DFT results

At the r²SCAN level, a substitutional Cr impurity at the Ir site (Cr_Ir) in pyrite iridium(IV) oxide (1 out of 8) (remark: doubtful) shows a highest spin magnetic moment among all atomic sites of 2.188 μB.
According to r²SCAN, Li6VCl8 (space group Fm-3m) has a highest spin magnetic moment among all atomic sites of 2.642 μB.
According to LDA, a freestanding sheet of MnNiCl2I2 (space group Cm) (2L) has a highest spin magnetic moment among all atomic sites of 4.456 μB.
At the revPBE level, Ni2HfTiO6 (space group R3) shows a highest spin magnetic moment among all atomic sites of 1.577 μB.
According to PBE, Ti2HfVO8 (space group Pm) has a highest spin magnetic moment among all atomic sites of 0.900 μB and a mixing enthalpy with respect to Pmn21 TiVO4 and Pmn21 TiHfO4 of 5.685 meV atom⁻¹.
According to HSE03, a freestanding sheet of brucite-type H2FeO2 (1-layer slab) has a highest spin magnetic moment among all atomic sites of 3.686 μB.
According to PBEsol, the (11-20) surface of MgMnMo2N4 (space group P-3m1) (5.7 Å film) (remark: doubtful) has a highest spin magnetic moment among all atomic sites of 2.605 μB.
At the LDA level, β-H2NiO2 (remark: doubtful: the moment doesn't fit the electron count, so bands are partly filled on this k-mesh) shows a highest spin magnetic moment among all atomic sites of 1.530 μB. In the lab, it shows an ordered moment of 2 μB (beta, brucite type, powder, for Ni, neutron diffraction).
At the PBEsol level, NiCrO4 (nickel(II) chromate) (space group Cmcm) shows a highest spin magnetic moment among all atomic sites of 1.388 μB.
At the LDA level, H2FeSO5 (space group C2/c) shows a highest spin magnetic moment among all atomic sites of 3.553 μB.
At the r2SCAN+D3(BJ) level, a substitutional Ru impurity at the Al site (Ru_Al) (site 5 of 6) in Al6P2AsSb3 (space group Pmm2) (1 out of 24) shows a highest spin magnetic moment among all atomic sites of 0.612 μB.
According to PBE, the neutral Al vacancy (V_Al) in ZnCdAl4O8 (space group F-43m) (28-site supercell) has a highest spin magnetic moment among all atomic sites of 0.417 μB.